Simulation summary

compound	symmetry	system	functional	remark	result
ThFe2Ge2	I4/mmm	-	r2SCAN	-	maximum on-site magnetic moment 2.62 μB; saturation magnetization 0.00 T; magnitude of the spin polarization at the Fermi level 0.00 %; magnetic energy difference ΔE = E_other − E_FM (lowest-energy other order) -11 meV per magnetic atom
TaFeAs	Pnma	double counting: fixed, kelvin: 600	r²SCAN+DMFT at 600 K with a fixed double counting	-	magnetic-ion character at the poorer band edge in DMFT, set to 0 if gapless or if a wide band determines the gap 0.00 %
Ag3SF	R3	-	r2SCAN	-	cell volume per atom 17.9 Å³ per atom
ScNbNi₆	Pmm2	-	r2SCAN	-	cell volume per atom 12.3 Å³ per atom
Ca₄ZnO₅	R3̄m	-	an estimate of Ce³⁺'s light (PBEsol ΔSCF and a learned potential's force constants, scaled to measurement)	-	predicted energy of the 5d–4f luminescence of Ce³⁺ 2.12 eV
Hg₅TeSe₄	P3m1	-	PBEsol	-	K_0 48 GPa
Y₅ThN₆	C2/m	-	r2SCAN	-	theoretical density 6.95 g/cm3; formation energy ΔE_cp relative to the most competing phases 1 meV atom⁻¹; cohesive energy of the solid 6.53 eV per atom; N(E_F) 0.14 per eV per atom
Pt₄Zn₃Ga	I4/mmm	-	r2SCAN	-	E_form -0.64 eV per atom
Cu₃PSe₂S₂	Pmn2₁	-	HSE06	-	computed band gap E_g 1.79 eV
LiRhIn₄	I4/mcm	-	r²SCAN+rVV10	-	cell volume per atom 20.4 Å³ per atom
CoPt3	Pm-3m	(111) surface	r2SCAN	on (111), O next to Co, H to Pt	dissociation barrier of adsorbed H₂O (r2SCAN) 0.97 eV; H₂O dissociation barrier starting from the gas-phase molecule at the r2SCAN level 0.43 eV; r²SCAN transition state energy for dissociative chemisorption of H₂O 0.425 eV
Zr₃Te	I4̄	-	r²SCAN+rVV10	-	G-modulus 44 GPa; elastic modulus 117 GPa